- Co4Pt3Ni3 [P3m1]: HSE06 hybrid DFT (remark: doubtful: the cell isn't fully relaxed) magnetization M 1.24 μB/atom
- CsCl-type TiAu, under 7.5 GPa: LDA (VWN) (remark: doubtful) magnetization M 0.00 μB/atom
- FeGa2S4 [P-3m1], spins alternating (10-10) planes: DFT-LDA magnetization M 0.00 μB/atom
- Cs2NaMnH6 [P-3m1], spins 120° spiral: CAM-B3LYP magnetization M 0.00 μB/atom
- MnCoGa [I4mm, No. 107]: r2SCAN meta-GGA magnetization M 1.67 μB/atom
- Ta2Fe3Co [R-3m], spins up-up-down: DFT (PBEsol) (remark: doubtful) magnetization M 0.04 μB/atom
- Co$_{6}$BSiGe [P$\bar{6}$, No. 174], in the ferromagnetic phase: PBEsol+SOC magnetization M 0.52 μB/atom
- Fe$_{6}$CoNi [P$\bar{6}$m2, No. 187]: LDA (VWN) magnetization M 2.07 μB/atom
- InTi$_{4}$NiSe$_{8}$ [F$\bar{4}$3m, No. 216]: DFT-LDA magnetization M 0.10 μB/atom
- KCuMnCl$_{6}$ [P312, No. 149]: DFT (PBEsol) magnetization M 0.33 μB/atom
- MnFe$_{3}$PdNi [Pm, No. 6]: DFT-LDA magnetization M 1.40 μB/atom
- L12 VPd$_{3}$: rSCAN (remark: doubtful: the cells may be in different spin or electronic states, so their differences needn't come from the stated change) magnetization M 0.35 μB/atom
- MnFePtPd [Imm2], on the lattice of MnFePtNi: HSE06 hybrid DFT magnetization M 0.00 μB/atom
- Fe4PtAl2 [R-3m], at 2 GPa: MS-B86bl magnetization M 1.26 μB/atom
- Co$_{6}$PtNi [C2/m, No. 12], -1.2% uniaxial deformation along [100]: r2SCAN meta-GGA magnetization M 1.53 μB/atom
- Heusler MnCo$_{2}$Ge, (111) biaxial strain, ε = -2%: r2SCAN meta-GGA magnetization M 1.25 μB/atom [observed: unstrained MnCo2Ge (L21 Heusler, Fm-3m): saturation moment per atom 1.246 μB (5 K, SQUID magnetometry)]